Benchmark for K2Ca(SO4)2·H2O (P21/m)

Volume
- calculated, the RPA on the volume (on r2SCAN's orbitals): 13.09 Å³/atom
- calculated, r2SCAN meta-GGA: 13.1 Å³/atom
- calculated, r2SCAN+rVV10: 12.78 Å³/atom
- measured: 13.24 Å³/atom (diffraction)

Density
- calculated, r2SCAN meta-GGA: 2.6 g/cm³
- calculated, r2SCAN+rVV10: 2.67 g/cm³
- measured: 2.5707 g/cm³ (syngenite)
- measured: 2.57 g/cm³ (syngenite, 298 K)
- measured: 2.597 g/cm³ (syngenite, calculated from X-ray cell)

Formation energy
- calculated, r2SCAN meta-GGA: -1.993 eV/atom
- calculated, r2SCAN+rVV10: -2.039 eV/atom
- measured: -3172 kJ/mol for K2Ca(SO4)2(H2O), or -2.055 eV/atom (formation enthalpy, syngenite, 298 K)
- measured: -3177 kJ/mol for K2Ca(SO4)2(H2O), or -2.058 eV/atom (formation enthalpy, monoclinic)